DFT results

We ran DD-RSH-CAM on a neutral hydrogen vacancy in As1 F6 H2 Li1 O1 (Imma) (supercell of 44 atoms) and found that its theoretical energy separation between the highest filled and lowest empty states is 10.44 eV and its net spin magnetization integrated over the cell is 1 μB.

When a barium substitutional on potassium (8-fold site) in K2 P3 (Fddd) (site fraction 1/16) is calculated with r²SCAN, the a is 8.301 Å, the b-axis length is 14.84 Å, the unit-cell edge length c is 18.57 Å, the doped-site bond distance d_avg, averaged over the 8 nearest neighbours is 3.384 Å and the change in average atomic volume is -0.811 %.

We ran r²SCAN on the (11-20) surface of V4AgGaC2 (P-6m2) (5.8 Å film) and found that its electronic density of states near the Fermi level (within about 0.2 eV) is 0.685 states/eV per atom.

We ran r2SCAN+SOC on a tungsten substitutional on niobium in Al4 Nb2 Y1 (I4/mmm) (site fraction 1/8) and found that its electronic density of states near the Fermi level (within about 0.4 eV) is 0.471 states/eV per atom.

When RbK5AsBi (P-6m2) is calculated with optB88-vdW, the electronic density of states near the Fermi level (within about 0.4 eV) is 0.804 states/eV per atom.

When Hg2 Mg1 Te5 Zn2(100) (Imm2) (film thickness 8.9 Å) is calculated with HISS, the theoretical direct band gap is 1.975 eV.

When Nb5 Ta4(101̄0) (P3̄m1) (film thickness 12.0 Å) is calculated with HISS, the workfunction is 3.84 eV.

We ran MS-PBEl on the (111) surface of TiRh3 (Pm-3m) (6.6 Å film) (remark: doubtful: it includes the strain energy of another functional's geometry) and found that its surface energy σ is 2.43 J/m2.

We ran r2SCAN-L on Fe11Ge5 (Pm-3m) and found that its electronic density of states near the Fermi level (within about 0.4 eV) is 0.844 states/eV per atom, its electron spin polarization in an energy window around E_F is -36.21 % and its largest single-site spin moment (m_max) is 2.644 μB.

We ran optB88-vdW on a neutral palladium self-interstitial in Bi1 La1 Pd6 (P4/mmm) (supercell of 32 atoms) and found that its electronic density of states near the Fermi level (within about 0.4 eV) is 0.407 states/eV per atom.

When a 2D sheet of Ge1 Se1 Te3 Zr1 (Cmc2₁) (2-layer) is calculated with r2SCAN+D3(BJ)-ATM, the electron effective mass is 0.49 m_0.

When the (10-10) surface of Y3Rh2PdIn3 (P-62m) (19.4 Å film) is calculated with SCAN+rVV10 (remark: doubtful: it includes the strain energy of another functional's geometry), the surface energy σ is 1.54 J/m2.

We ran r²SCAN on an iridium substitutional on tin in Mn1 Sn2 (I4/mcm) (site fraction 1/16) (remark: doubtful) and found that its substitution energy E_sub is 0.76 eV.

When Fe3Pd5 (Cmmm) is calculated with optPBE-vdW, the electronic density of states near the Fermi level (within about 0.4 eV) is 0.871 states/eV per atom, the electron spin polarization in an energy window around E_F is -60.10 % and the largest single-site spin moment (m_max) is 3.014 μB.

When a neutral selenium vacancy (site 7 of 7) in ordered HfSe₁.₇₅Te₀.₂₅ (P3m1) (36-atom supercell, elemental reference states) is calculated with PET-OMAD-S (machine-learned potential) (remark: doubtful: it includes the strain energy of another functional's geometry), the formation energy E_f is 3.20 eV.

When B2 Nb5 P1 (I4/mcm) is calculated with PET-OMat-S (machine-learned potential), the E_form is -0.74 eV atom⁻¹.

We ran AM05 on C1 Nb1 Ti1 (R3m) and found that its theoretical bandgap energy is 0.00 eV.

We ran LDA on Sb substituting for Ti in Ti2AlC MAX phase (P63/mmc) (1 in 16) and found that its electronic density of states near the Fermi level (within about 0.4 eV) is 0.419 states/eV per atom.

When neutral antisite gallium on the selenium sublattice (site 5 of 8) in Al4 Ga3 In1 Se8 (P3m1) (supercell of 48 atoms) is calculated with rVV10 (remark: doubtful: the moment doesn't fit the electron count, so bands are partly filled on this k-mesh), the net spin magnetization integrated over the cell is 0.750 μB and the largest single-site spin moment (m_max) is 0.106 μB.

When the (10-10) surface of Sc2Ni3Zn (P63/mmc) (12.9 Å film) is calculated with optB88-vdW, the electronic density of states near the Fermi level (within about 0.2 eV) is 0.693 states/eV per atom.

When C1 Hf2 Si1 (P6₃/mmc) is calculated with r²SCAN, the electronic density of states near the Fermi level (within about 0.4 eV) is 0.330 states/eV per atom.

We ran r²SCAN on a neutral cadmium vacancy (site 3 of 4) in ordered CdS₀.₇₅Se₀.₂₅ (P3m1) (supercell of 32 atoms) and found that its mean radial displacement of the defect's first coordination shell (positive outward) is -0.103 Å and its maximum change in position of a host atom is 0.278 Å.

When Li1 Mn3 Na1 Te4 (Cm) is calculated with SCAN (remark: doubtful: it includes the strain energy of another functional's geometry), the ΔH_mix relative to Na₂Mn₃Te₄ (Cm) and Li₂Mn₃Te₄ (Cm) is -10.12 meV per atom.

We ran r²SCAN on Ir5 Mo1 Ti4(110) (P4/mmm) (film thickness 6.1 Å) and found that its surface energy σ is 2.58 J/m2.

When Al1 Bi1 Te3 (P2₁/m) is calculated with r²SCAN (remark: doubtful: it includes the strain energy of another functional's geometry), the E_form is -0.32 eV atom⁻¹.

We ran r²SCAN on Co4 Ge6 Mg1(001) (I4̄2m) (film thickness 12.9 Å) and found that its electronic density of states near the Fermi level (within about 0.2 eV) is 0.363 states/eV per atom.

We ran PBEsol on Mg1 Pd1 Y1 (Pnma) and found that its E_form is -0.67 eV atom⁻¹.

We ran r2SCAN0 on a germanium substitutional on zinc in ilmenite-type ZnSnO₃ (site fraction 1/8) (remark: doubtful) and found that its theoretical largest gap near E_F is 2.795 eV. Experiment gives undoped ZnSnO3 (R-3) an optical gap of 3.7 eV (at an unstated temperature, by optical absorption).

When Bi substituting for Sn in MgLaSn (P63/mmc) (1 in 12) is calculated with PET-OMAD-S (machine-learned potential) (remark: doubtful: it relaxed to a cell whose proportions differ from the given one's by over 8%), the substitution energy E_sub is -0.06 eV.

We ran r²SCAN on a neutral Sn vacancy in Zr5Sn3S (P63/mcm) (36-atom cell, from the pure elements) and found that its formation energy E_f is 3.79 eV.

We ran PBEsol on rutile-type CrO₂(100) (film thickness 6.6 Å) and found that its electronic density of states near the Fermi level (within about 0.2 eV) is 0.420 states/eV per atom, its electron spin polarization in an energy window around E_F is 99.87 % and its largest single-site spin moment (m_max) is 2.238 μB.

When Fr6 Ga8 Sn1 (Cm) (intermediate pair) is calculated with PET-MAD-S 1.6+D3(BJ) (machine-learned potential), the pair interaction energy E_int (negative values indicate attraction) is 0.063 eV.